Simulation summary

Within MEAM (force field), cubic Co3Ni [Pm-3m, No. 221] is found to have a compression modulus of 211 GPa.
Within r²SCAN, cubic NiFe [Pm-3m, No. 221] is found to have a net spin moment of 1.87 μB per atom. Measurements on Fe0.5Ni0.5 (alloy, Fm-3m) find a saturation moment per atom of 1.69 μB (experimental value quoted from Swartzendruber et al.).